formula	space group	method	remark	ΔE_f [eV atom⁻¹]	experiment
V2TiMoS8	Pmm2	LDA	doubtful: it includes the strain energy of another functional's geometry	-1.10	-
TiRu3RhAl3	P4mm	SG4	doubtful: it includes the strain energy of another functional's geometry	-0.76	-
Ni3Sn	I4/mmm	BLYP	doubtful: it includes the strain energy of another functional's geometry	0.02	Ni3Sn (P63/mmc): formation enthalpy -93.8 kJ/mol
Ge3Si2C	P3m1	PBEsol	-	0.40	-
Y6CSe3S2	C2/m	OFR2	doubtful: it includes the strain energy of another functional's geometry	-1.88	-
MgZnHg4Se6	Cm	PBEsol	-	-0.43	-
Cs4Ca2Cl4IBr3	Amm2	r2SCAN	-	-2.39	-
Cr3CoTe8	C2/m	HSE06	doubtful: it includes the strain energy of another functional's geometry	-0.29	-